Simulation summary

At the PBE level, In2GaN3 [P3m1] (remark: doubtful: it includes the strain energy of another functional's geometry) shows a formation energy per atom of 0.0 eV per atom.
According to PBEsol, the ordered W0.2Mo0.8(010) surface [Fmmm, no. 69] (8.9 Å thick film) has an average distance from each atom to its closest neighbor of 2.650 Å, a film thickness (nucleus to nucleus) of 6.534 Å and a minimum nearest-neighbour distance of 2.641 Å.
At the PBEsol level, neutral La on the Cd site (La_Cd) in CaLaCd2 [Fm-3m, no. 225] (32-atom supercell) shows a near-Fermi-level density of states (DOS, window half-width ≈ 0.4 eV) of 0.826 states/eV per atom.
At the PBEsol level, the LaTiAl4(11-20) surface [P6/mmm, no. 191] (4.5 Å thick film) shows an average distance from each atom to its closest neighbor of 2.787 Å, a film thickness (nucleus to nucleus) of 2.441 Å and a minimum nearest-neighbour distance of 2.663 Å.
At the PBE+D3(BJ) level, a two-dimensional (2D) nanosheet of NbWSe4 [Cm, no. 8] (2L) shows a cleavage energy Ecl of 0.7 J/m^2.
According to SevenNet-0+D3(BJ) (machine-learned potential), TiCl4 [P2/c, no. 13] has an atomic volume of 24 Å³/atom. In the lab, TiCl4 (P21/c) shows a volume of 29.62 Å³/atom (150 K, diffraction).
According to r²SCAN, the CuSn4AuBi4(100) surface [C2, no. 5] (6.6 Å thick film) (remark: doubtful: it includes the strain energy of another functional's geometry) has a specific surface energy of 0.3 J/m^2.
According to rev-vdW-DF2, a sheet of Sn2SSe [P21/m] (1 layer) has a calculated Eg^dir of 1.098 eV.